Nowotny–Juza lithium zinc nitride; PBEsol; G_VRH 93.76 GPa; VRH Young's modulus 226.1 GPa; C11 293.7 GPa; C12 45.12 GPa; C44 77.55 GPa
rock-salt NaCl [Fm-3m]; PBEsol; G_VRH 15.21 GPa; VRH Young's modulus 38.15 GPa; C11 54.87 GPa; C12 11.31 GPa; C44 11.93 GPa; ν_VRH 0.254 [experiment: shear modulus 15 GPa (halite), Young's modulus 40 GPa (polycrystal, hot forged), C11 49.6 GPa (single crystal, 298 K), C12 12.4 GPa (rock-salt, single crystal, 298 K), C44 13 GPa (rock-salt, 298 K), Poisson's ratio 0.25 (cubic, polycrystal, 293 K)]
silver aluminum disulfide [P3m1]; PBEsol; G_VRH 35.59 GPa; VRH Young's modulus 94.08 GPa; C11 134.9 GPa; C12 52.38 GPa; C13 58.53 GPa
Cs2HF [P4/mmm]; PET-OMAD-S (machine-learned potential); G_VRH 9.13 GPa; VRH Young's modulus 23.43 GPa; maximum zone-centre vibrational frequency of the computational cell 540.1 cm-1; energy of mixing ΔE_mix (reference states: CsF and CsH, both in space group Fm3̄m) 1.429 meV per atom; ν_VRH 0.283; polycrystalline longitudinal sound velocity 2.655 km s⁻¹
zinc-blende ZnSe [F-43m]; PET-OMAD-S (machine-learned potential); G_VRH 27.78 GPa; VRH Young's modulus 72.56 GPa; relative energy vs. the wurtzite polymorph -3.16 meV per atom; ν_VRH 0.306; polycrystalline longitudinal sound velocity 4.308 km s⁻¹; isotropic aggregate V_S 2.277 km s⁻¹ [experiment: shear modulus 28.9 GPa (polycrystal, ultrasonic pulse-echo overlap), Young's modulus 70.3 GPa (polycrystal, CVD), Poisson's ratio 0.28 (zinc blende), longitudinal speed of sound 4.27 km/s (298 K), transverse speed of sound 2.46 km/s]
WGeC₂ [P4̄m2]; MACE-MPA-0 (machine-learned potential); G_VRH 65.15 GPa; VRH Young's modulus 176.8 GPa; C11 294.2 GPa; C12 124.2 GPa; C13 181.7 GPa; C33 300.9 GPa
rock-salt barium monoselenide; PBE; G_VRH 21.20 GPa; VRH Young's modulus 53.15 GPa; C11 80.07 GPa; C12 13.93 GPa; C44 15.62 GPa; ν_VRH 0.254
Ta₃Ru₂Al [P4/mmm]; PET-OMat-S (machine-learned potential); G_VRH 80.28 GPa; VRH Young's modulus 210.9 GPa; C11 343.6 GPa; C12 112.9 GPa; C13 142.2 GPa; C33 233.7 GPa
RuZr₃N₄ [I4/mmm]; MACE-MPA-0 (machine-learned potential); G_VRH 94.76 GPa; VRH Young's modulus 249.5 GPa; C11 376.1 GPa; C12 150.4 GPa; C13 149.4 GPa; C33 389.7 GPa
Sn₂GeSi [P4̄m2]; SevenNet-l3i5 (machine-learned potential); G_VRH 22.86 GPa; VRH Young's modulus 60.28 GPa; C11 88.30 GPa; C12 35.51 GPa; C13 42.62 GPa; C33 80.46 GPa
TaWMo₂ [Fm3̄m]; EAM (force field); G_VRH 112.1 GPa; VRH Young's modulus 293.0 GPa; C11 396.6 GPa; C12 182.3 GPa; C44 115.5 GPa; ν_VRH 0.307
antifluorite Mg2Sn [Fm-3m]; PET-OMAD-S (machine-learned potential); G_VRH 21.90 GPa; VRH Young's modulus 56.61 GPa; C11 69.25 GPa; C12 33.57 GPa; C44 25.12 GPa; maximum zone-centre vibrational frequency of the computational cell 259.7 cm-1 [experiment: shear modulus 34.2 GPa (Voigt average from measured stiffnesses), C11 82.4 GPa (300 K), C12 20.8 GPa (300 K), C44 36.6 GPa (sound velocities)]